crystal; case; functional; volume [Å³/atom]; lab value
paramontroseite O2V; -2% strain applied along the [001] axis; PBEsol; 10; unstrained O2V (Pnma): volume 11.21 Å³/atom (diffraction)